Simulation summary

rhombohedral InAlSbBi (space group R3m, rhombohedral) by PBE => lowest zone-centre optic mode frequency (negative when imaginary) 33.07 cm^-1
trigonal MgBe₃O₄ (space group P3m1, trigonal), (112̄0) surface plane, 7.2 Å thick layer by HSE06@PBE => calculated lowest direct bandgap 5.548 eV
tetragonal ordered Zr₀.₅Ti₀.₅O₂ (space group I4̄m2, tetragonal), (100) surface plane, 5.8 Å thick layer by PBEsol => ionisation energy 6.7 eV
orthorhombic FeNiB₂ (space group Amm2, orthorhombic), (010) surface plane, 7.3 Å thick layer by PBE => mean NN distance 1.934 Å, height difference between the highest and lowest nuclei in the film 5.793 Å, separation of the closest pair of atoms 1.734 Å
tetragonal SnCuS₂ (space group P4mm, tetragonal), nanosheet, 2-layer by rev-vdW-DF2 (remark: doubtful: the k-mesh, or the interpolation on it, may be too coarse) => density of states within about 0.2 eV of the Fermi energy 0.399 states/eV per atom
bismuth-I, (112̄0) surface plane, 6.9 Å thick layer by PET-MAD-S 1.6 (machine-learned potential) => surface energy σ 0.5 J/m^2 [experimental value: Bi (phase not stated): mean surface energy 0.55 J/m² (523 K)]
monoclinic HfPtS₂Se₂ (space group Pm, monoclinic) by r2SCAN+D3(BJ) => hole effective mass (harmonic mean over directions) 1.049 m_e
rhombohedral indium monotelluride (space group R3m, rhombohedral) by PBE+D3(BJ) => volume 35 Å³ per atom [experimental value: InTe (Fm-3m): volume 29.22 Å³/atom (diffraction)]
rhombohedral Li₂MgMn₃O₈ (space group R3̄m, rhombohedral) by PBE => volume 10 Å³ per atom
In₂GaAl₃Te₆, nanosheet by PBE => mean NN distance 2.662 Å, vertical height h between the lowest and highest atoms 5.252 Å, lattice parameter a 7.278 Å, average distance between Ga and its 4 nearest neighbours 2.649 Å, average distance between In and its 4 nearest neighbours 2.808 Å
triclinic In₃Ga₃As₄Sb₂ (space group P1, triclinic), neutral gallium antisite on the arsenic site (site 4 of 4), 24-atom host supercell, chemical potentials taken from the elemental phases by PBE (remark: doubtful: it includes the strain energy of another functional's geometry) => E_f 1.6 eV
In3P2As (space group I-4m2) by PBE => lattice parameter a 4.269 Å, unit-cell edge length c 18.07 Å
tetragonal ordered In₀.₂₅Ga₀.₂₅Al₀.₅N (space group I4̄, tetragonal), (100) surface plane, 11.3 Å thick layer by r²SCAN => surface energy σ 2.9 J/m^2
Cs2AgGaF6 (space group Fm-3m), (110) surface, 9.5 Å film by PBE+D3 => electron affinity (EA) 3.7 eV
Rh3Co7 (space group P3m1) by PBEsol => density of states within about 0.4 eV of the Fermi energy 1.167 states/eV per atom, spin polarization ratio near the Fermi energy -21.34 %, largest on-site spin moment 1.744 μB
rhombohedral YScAl₂O₆ (space group R3, rhombohedral) by PBEsol => excess enthalpy over a mechanical mixture of R32 ScAlO₃ and R32 YAlO₃ -16.10 meV per atom